Crystal; Space group; System; Functional; Remark; Result; expt.
orthorhombic NbMo(100); Cmmm; 6.5 Å thick; PET-MAD-S 1.6 (machine-learned potential); -; surface energy 3.00 J/m2; -
monoclinic Co₂NiCl₅Br; Cm; -; rev-vdW-DF2; -; "mean distance from Ni to its 6 nearest neighbours 2.391 Å; mean distance from Co to its 6 nearest neighbours 2.448 Å"; -
trigonal W₂Ta(10-10); P-3m1; 7.9 Å thick; PBE; -; work function 4.28 eV; -
cubic perovskite potassium nickel trifluoride; -; Cd_Ni, site fraction 1/6; LDA+U; -; "net spin moment of the cell 2 μB; largest spin moment on one atom 1.750 μB"; -
rhombohedral Li₂MgMn₃O₈; R-3m; -; r²SCAN; -; largest spin moment on one atom 2.870 μB; Li2MgMn3O8 (cation-ordered cubic spinel, P4332): ordered moment 3 μB (powder, for Mn, 1.8 K, SQUID magnetisation isotherm up to 7 T)
hexagonal AgCuAl₂; P-6m2; -; PBEsol; -; volume 14.7 Å³/atom; -
trigonal Al₂AsBi(11-20); P3m1; 10.7 Å thick; PBE+D3; -; ionization potential 4.55 eV; -
rhombohedral Fe₃Ni₂(0001); R-3m; 4.0 Å thick; r²SCAN; -; "density of states within about 0.2 eV of the Fermi level 0.918 states/eV per atom; spin polarisation near the Fermi level -76.97 %; largest spin moment on one atom 2.926 μB"; -
triclinic Ge₆S₂SeTe₃; P1; Ge_S⁰ (site 1 of 2), 24-atom supercell, referenced to the pure elements; PET-OMAD-S (machine-learned potential); -; formation energy 1.17 eV; -
monoclinic Al₃Ga₂P₄Sb; Cm; -; PET-MAD-S 1.6 (machine-learned potential); -; volume 21.9 Å³/atom; -
monoclinic Pt₃Ge(010); C2/m; 3.9 Å thick; PBE; -; density of states within about 0.2 eV of the Fermi level 0.809 states/eV per atom; -
monoclinic Ru₃IrO₈; C2/m; Bᵢ⁰, 24-atom supercell, referenced to the pure elements; PBE; -; formation energy -0.87 eV; -
orthorhombic PdSn(100); Pnma; 9.1 Å thick; PBEsol; -; density of states within about 0.2 eV of the Fermi level 0.417 states/eV per atom; -
tetragonal LiBe₂PbGe(100); P4/nmm; 3.9 Å thick; PBE; -; "mean distance to the nearest neighbour 2.398 Å; distance between the film's outermost nuclei 2.333 Å; shortest distance between two atoms 2.137 Å"; -
Al2Cu; Immm; -; PBE; -; volume 14.8 Å³/atom; Al2Cu (I4/mcm): volume 14.96 Å³/atom (diffraction)
HfZr3O8; Amm2; -; PBEsol; doubtful; hole mass (harmonic mean over directions) 1.630 m_e; -
hexagonal ScSn₃(0001); P6₃/mmc; 8.4 Å thick; r²SCAN; -; work function 3.86 eV; -
Al2AsP; P3m1; (11-20) surface, 9.9 Å film; LAK; -; electron affinity 3.63 eV; -
2H-WSSe; P6₃mc; 2D sheet, 1L; r²SCAN+D3(BJ); -; calculated band gap 1.85 eV; WSSe (P3m1): optical gap 1.84 eV (film, 1 layer, photoluminescence band centre)
monoclinic Ti₃Ta₂NbC₆(100); C2/m; 4.7 Å thick; PBE; -; surface energy 3.62 J/m2; -
monoclinic Co₂GeSi(100); C2/m; 17.3 Å thick; r²SCAN; doubtful: it includes the strain energy of another functional's geometry; surface energy 1.89 J/m2; -
TaSe2; P63/mmc; P substituting for Se, 1 in 16; LDA; -; density of states within about 0.4 eV of the Fermi level 0.660 states/eV per atom; -
WTiO4; I-4m2; -; PET-OMAD-S (machine-learned potential); without LO-TO splitting; highest zone-center phonon 653 cm-1; -
orthorhombic CsRbTl₂BrCl₅; Imm2; -; PW91; doubtful: it includes the strain energy of another functional's geometry; energy of mixing from Cs2Tl2BrCl5 and Rb2Tl2BrCl5 in the I4mm structure -0.018 meV/atom; -